DFT results

r2SCAN run on rhombohedral Pd-Ga-Al compound PdGa12Al6 (No. 148) finished: interband ε2 (3 eV) = 14, interband ε2 (5 eV) = 3.4
r2SCAN+rVV10 run on hexagonal zinc telluride (ZnTe) (No. 181) finished: electron mass (in the ab plane) = 0.26 m_e, electron mass (along c) = 0.12 m_e [experiment: ZnTe (F-43m): electron mass = 0.13 m_e; ZnTe (cubic (Td), F-43m): electron mass = 0.12 m_e (single crystal)]
r2SCAN run on monoclinic Pd-Au-Ga compound Pd2AuGa4 (No. 12) finished: interband ε2 (3 eV) = 12, interband ε2 (5 eV) = 6.1
r2SCAN run on rhombohedral yttrium iridium boride YIr12B6 (No. 166) finished: plasma frequency = 2.67 eV, rms Fermi velocity = 2.17 ×10⁵ m/s, resistivity times mean free path = 16.7 ×10⁻¹⁶ Ω m², lowest plasma frequency = 2.64 eV, highest plasma frequency = 2.73 eV, resistivity times mean free path along best axis = 16.0 ×10⁻¹⁶ Ω m²
r2SCAN+rVV10 run on orthorhombic sodium bismuth telluride Na5BiTe4 (No. 71) finished: volume = 33.7 Å³ per atom
HSE06 run on SrCuScS3 (C2/m) finished: calculated band gap = 1.38 eV [experiment: SrCuScS3 (Cmcm): band gap = 2.24 eV (powder, diffuse reflectance)]
r2SCAN run on Tl2GaF5 (Cmcm) finished: electrons per atom (filled shells, Ga 4p) = 0.6, band centre from the valence band top (filled shells, Ga 4p) = -4.19 eV, electrons per atom (filled shells, F 2p) = 5.6, band centre from the valence band top (filled shells, F 2p) = -2.65 eV
r2SCAN run on tetragonal iron zinc silicide Fe9ZnSi2 (No. 139) finished: states at the Fermi level = 0.58 per eV per atom
r2SCAN run on AgPtAuO4 (Imma) finished: reflectance (450 nm) = 33 %, reflectance (550 nm) = 26 %, reflectance (633 nm) = 25 %, reflectance (650 nm) = 27 %
r2SCAN+U run on monoclinic silver vanadium oxide Ag7V16O40 (No. 8) finished: net moment = 0.11 μB per atom
r2SCAN+rVV10 run on monoclinic HgC4N3H5Cl2 (No. 11) finished: field gradient Vzz (Cl) = 11.8 ×10²¹ V/m², field gradient's asymmetry (Cl) = 0.58, quadrupole coupling size (Cl) = 23.3 MHz, highest NQR line (Cl) = 12.3 MHz
r2SCAN run on tetragonal Sc-Co-Cu compound Sc3Co2Cu (No. 123) finished: absorption of a small sphere in water (400 to 700 nm) = 16 μm²/μm³, absorption of a small sphere in water (700 to 1350 nm) = 8.6 μm²/μm³
r2SCAN run on tetragonal magnesium nickel carbide Mg2Ni4C (No. 141) finished: interband ε2 (0.5 eV) = 103, interband ε2 (0.75 eV) = 49, interband ε2 (1 eV) = 31, interband ε2 (1.25 eV) = 30, interband ε2 (1.5 eV) = 20, interband ε2 (2 eV) = 15
r2SCAN run on orthorhombic Nb-Ru-Sn compound Nb2Ru3Sn (No. 65) finished: nearest neighbours (Nb–Ru) = 2.71 Å, nearest neighbours (Ru–Sn) = 2.75 Å
r2SCAN run on tetragonal lanthanum nickel silicide LaNiSi3 (No. 107) finished: states at the Fermi level = 0.21 per eV per atom
HSE06 run on Ce3Be2Si4 (C2/m) finished: calculated band gap = 0.00 eV
r2SCAN+rVV10 run on cubic barium hafnium zirconium selenide Ba2HfZrSe6 (No. 225) finished: distance to the next valence band = 0.00 eV
r2SCAN run on orthorhombic yttrium platinum silicide Y2Pt3Si5 (No. 72) finished: states at the Fermi level per eV per atom of its element (Y 4d) = 0.30, states at the Fermi level per eV per atom of its element (Pt 5d) = 0.14, states at the Fermi level per eV per atom of its element (Si 3p) = 0.18
r2SCAN run on trigonal lithium strontium copper fluoride LiSrCuF6 (No. 149) finished: net moment = 0.22 μB per atom
r2SCAN+rVV10 run on monoclinic cesium scandium uranium telluride Cs3ScU2Te6 (No. 12) finished: other spins edge below the valence band top = 1.35 eV, other spins edge above the conduction band bottom = 0.24 eV
r2SCAN run on BaMgSn6 (P4/mmm) finished: absorption of a small sphere in water (400 to 700 nm) = 14 μm²/μm³, absorption of a small sphere in water (700 to 1350 nm) = 3.8 μm²/μm³
r2SCAN run on tetragonal TbBi2O4Cl (No. 123) (remark: 4f levels left out) finished: energy above hull = 0.0 meV/atom, density = 8.35 g/cm³, formation energy with spin-orbit coupling = -2.150 eV/atom
r2SCAN+U run on cubic rubidium strontium manganese fluoride Rb4SrMn3F12 (No. 229) finished: energy above hull = 33 meV/atom, density = 4.11 g/cm³
r2SCAN+rVV10 run on monoclinic C5H6CdCl3N3O2 (No. 15) finished: field gradient Vzz (Cd) = -4.20 ×10²¹ V/m², field gradient's asymmetry (Cd) = 0.95